DFT results

DFT (PBEsol) gives Ge2Sb2STe4 (Cm) a calculated E_gap of 0.00 eV.

hybrid DFT (HSE06) gives Ga2In2NAs3 (Pm, No. 6) (+1% (100) biaxial strain, out-of-plane dimension fixed) a calculated E_gap of 0.17 eV.

DFT (PBEsol) gives ordered PdNi3Ge3.5Si0.5 (Pm, No. 6) (biaxially strained by +0.5% in the (001) plane) a calculated E_gap of 0.00 eV.

TASK predicts that ordered Ba0.5Ca0.5TiO3 (P4/mmm, No. 123) (with the lattice vectors of BaSrTi2O6) has a calculated E_gap of 2.58 eV.

DFT (PBE) predicts that Ti4H5 (P-42m) has a calculated E_gap of 0.00 eV.

DFT-LDA gives Ti2CS MAX phase (under 4 GPa pressure) a calculated E_gap of 0.00 eV. In the lab, Ti2CS (MAX phase, P63/mmc) at ambient pressure shows a band gap of 0 eV (a metal, no gap).

PBE+D3(BJ) gives ordered SnS0.5Se1.5 (C2/m, No. 12) (biaxially strained by +2% in the (100) plane) a calculated E_gap of 0.34 eV.

MS2 gives ScFeLa2O6 (P4/mmm, No. 123) a calculated E_gap of 0.00 eV.

HSE03 predicts that ordered Sc0.25In0.5Al0.25N (P-42m, No. 111) has a calculated E_gap of 2.22 eV.

PBE0@PBE gives beta-AlGaO3 (biaxially strained by -3% in the (001) plane) a calculated E_gap of 6.15 eV. In experiments on AlGaO3 (alloy, R-3c), the band gap is 6.45 eV (film, XPS energy-loss onset).

hybrid DFT (HSE06) gives Sb3Al3PAs5 (P3m1, No. 156) a calculated E_gap of 0.00 eV.

DFT (PBE) gives SnHfSr2O6 (Fm-3m, No. 225) (under 2 GPa pressure) a calculated E_gap of 3.92 eV.